{"compound": "NaCr2S4", "space_group": "P2/m, #10", "method": "HSE", "largest spin moment on one atom [μB]": 2.787}
{"compound": "NaMgBO3", "space_group": "C2/c, #15", "method": "MACE-MPA-0 (machine-learned potential)", "volume [Å³/atom]": 10.4, "experimental value": "volume = 10.02 Å³/atom (295 K, diffraction)"}
{"compound": "lanthanum yttrium oxide", "space_group": "P3m1, #156", "system": "-1.2% biaxial strain in the (0001) plane", "method": "GGA-PBE", "lowest optical phonon at the zone centre (negative if imaginary) [cm⁻¹]": 112.6, "mean electronic relative permittivity": 4.602, "long-wavelength refractive index (mean over directions)": 2.145, "birefringence (extraordinary less ordinary index)": -0.057}
{"compound": "Fe2TlP", "space_group": "Pnma, #62", "method": "GGA-PBE", "volume [Å³/atom]": 15.2}
{"compound": "lithium orthotantalate", "space_group": "Pmn21, #31", "system": "-0.5% uniaxial strain along [001]", "method": "GGA-PBEsol", "mean electron mass [m_e]": 0.67}
{"compound": "rubidium tetrafluoroborate", "space_group": "Cmcm, #63", "method": "SevenNet-0+D3(BJ) (machine-learned potential)", "volume [Å³/atom]": 18.0, "experimental value": "RbBF4 (Pnma): volume = 15.61 Å³/atom (diffraction)"}
{"compound": "MgZr4O8", "space_group": "R-3m, #166", "method": "GGA-PBEsol", "density of states within about 0.4 eV of the Fermi level [states/eV per atom]": 0.274}
{"compound": "Sc3InN4", "space_group": "C2/m, #12", "system": "at 6 GPa", "method": "r²SCAN", "lattice constant a [Å]": 10.54, "lattice constant b [Å]": 3.197, "lattice constant c [Å]": 5.518, "density [g/cm³]": 5.539, "mean distance to the nearest neighbour [Å]": 2.221}
{"compound": "strontium selenate", "space_group": "F-43m, #216", "method": "HSE06@PBE", "calculated band gap [eV]": 4.77}
{"compound": "LiNaO", "space_group": "P4/nmm, #129", "system": "-0.8% biaxial strain in the (001) plane", "method": "GW (G0W0@LDA)", "calculated band gap [eV]": 6.04}
{"compound": "Mn2V2CrO8", "space_group": "Cmce", "method": "PBE+U", "largest spin moment on one atom [μB]": 4.580}
{"compound": "SnPbSi6", "space_group": "R3m, #160", "method": "GGA-PBEsol", "density [g/cm³]": 4.351, "mean distance to the nearest neighbour [Å]": 2.443, "lattice constant a [Å]": 8.143, "lattice constant c [Å]": 9.858, "mean distance from the Pb site to its 4 nearest neighbours [Å]": 2.633}
{"compound": "NbW2S6", "system": "isolated sheet", "method": "GGA-PBEsol", "lattice constant a [Å]": 3.211, "lattice constant b [Å]": 16.69, "mean distance to the nearest neighbour [Å]": 2.404, "height between the outermost atoms [Å]": 3.129, "shortest distance from W to its first shell of neighbours [Å]": 2.396, "longest distance from W to its first shell of neighbours [Å]": 2.406}
{"compound": "titanium disulfide", "space_group": "I-42d, #122", "system": "at 1 GPa", "method": "GFN1-xTB (tight binding)", "remark": "doubtful: it relaxed to a cell whose proportions differ from the given one's by over 8%", "mean electron mass [m_e]": 2.54, "experimental value": "TiS2 (C6, P-3m1): electron mass = 1.5 m_e (single crystal, 9e+20 carriers per cm³, 298 K, n-type, Ti-rich)"}
{"compound": "fluorite-type ScH2", "space_group": "Fm-3m", "method": "PET-OMAD-S (machine-learned potential)", "volume [Å³/atom]": 8.8, "experimental value": "volume = 9.12 Å³/atom (diffraction)"}
{"compound": "ZrHfO4", "space_group": "P-4m2, #115", "method": "PW91", "remark": "doubtful", "hole mass (harmonic mean over directions) [m_e]": 1.248}
{"compound": "WSeTe", "space_group": "P-6m2, #187", "method": "rev-vdW-DF2", "energy of formation [eV/atom]": -0.27}
{"compound": "scandium", "space_group": "Fm-3m, #225", "method": "GGA-PBEsol", "bulk modulus [GPa]": 54, "experimental value": "Sc (P63/mmc): bulk modulus = 56.7 GPa (298 K)"}
{"compound": "NaClF2", "space_group": "R-3m, #166", "method": "GW (G0W0@PBE)", "calculated band gap [eV]": 6.69}
{"compound": "IrAg2CuAl2", "space_group": "P-4m2, #115", "system": "at 12 GPa", "method": "GGA-PBEsol", "change in volume [%]": -8.193}
{"compound": "IrSi2", "space_group": "Fm-3m", "system": "+2.4% uniaxial strain along [001]", "method": "r²SCAN", "calculated band gap [eV]": 0.00}
{"compound": "cubic LAO", "system": "-2% biaxial strain in the (001) plane", "method": "HSE", "calculated smallest direct gap [eV]": 4.745, "experimental value": "unstrained LaAlO3 (R-3c): band gap = 5.6 eV (single crystal, optical measurement)"}
{"compound": "zinc-blende CdS", "space_group": "F-43m", "method": "GGA-PBE", "volume [Å³/atom]": 25.9, "experimental value": "volume = 24.81 Å³/atom (diffraction)"}
{"compound": "T-yttrium niobate", "method": "GGA-PBEsol", "energy of formation [eV/atom]": -3.30}